Simulation summary

Measurements on TaCl4 (C2/m) find a = 11.898, b = 6.775, c = 8.145 Å (diffraction cell quoted from ICSD 402406, on the paper's own axes). monoclinic tantalum tetrachloride (space group #12) was studied in PBEsol, where its cell length a equals 12.378 Å, its c equals 8.501 Å and its angle β between lattice vectors a and c equals 130.78 deg.

In the lab, CeS (Fm-3m) shows a = 5.778 Å. cubic cerium monosulfide (space group #225) was studied in MS2, where its cell length a equals 5.769 Å.

In the lab, FeF2 (P42/mnm) shows a = 4.7 Å (tP6). rutile-type iron(II) fluoride was studied in PBE, where its cell length a equals 4.731 Å and its c equals 3.351 Å.

As measured, Ti2Ag (I4/mmm) has a = 2.96, c = 11.85 Å (MoSi2 type (C11b), converted to the accepted unit cell). tetragonal Ti<sub>2</sub>Ag (space group #139) was studied in PBEsol, where its cell length a equals 2.896 Å and its c equals 11.865 Å.

Measurements on Mn3Ta2O8 (I41/a) find a = 11.213, c = 9.772 Å (tetragonal anion-deficient fluorite-related, single crystal, 100 K, single-crystal XRD). tetragonal Mn<sub>3</sub>Ta<sub>2</sub>O<sub>8</sub> (space group #88) was studied in B3LYP, where its cell length a equals 11.381 Å and its c equals 9.901 Å.

In the lab, LuN (Fm-3m) shows a = 4.76 Å. Within r²SCAN, B1 lutetium nitride is found to have a cell length a of 4.737 Å.

Experiment gives Lu5Ge3 (P63/mcm) a = 8.24, c = 6.17 Å (hexagonal). Within revPBE+D3, Lu5Ge3 (space group P63/mcm) is found to have a cell length a of 8.193 Å and a c of 6.089 Å.

TlAsSe2 (space group P21/c) was studied in optB86b-vdW, where its cell length a equals 6.265 Å, its cell parameter along the b axis equals 23.706 Å, its c equals 12.419 Å and its angle β between lattice vectors a and c equals 107.91 deg.

Measurements on BaClF (P4/nmm) find a = 4.394 Å (PbFCl type). Within PBE0, matlockite-type BaClF (space group P4/nmm) is found to have a cell length a of 4.412 Å and a c of 7.266 Å.

As measured, MoI2 (Cmce) has a = 15.803, b = 12.562, c = 12.562 Å (diffraction, on the paper's own axes). Within revPBE, MoI2 (space group Cmce) (remark: it relaxed far from the starting structure) is found to have a cell length a of 19.430 Å, a cell parameter along the b axis of 13.185 Å and a c of 13.185 Å.

When Sm4GaSbS9 (Aea2) is measured, a = 13.64, b = 13.983, c = 14.166 Å (293 K, diffraction, on the paper's own axes). Within PBE, orthorhombic Sm<sub>4</sub>GaSbS<sub>9</sub> (space group #41) is found to have a cell length a of 13.741 Å, a cell parameter along the b axis of 14.105 Å and a c of 14.439 Å.

Within RPBE, Ca12Al14O33 (space group I-4) is found to have a cell length a of 12.234 Å and a c of 12.126 Å.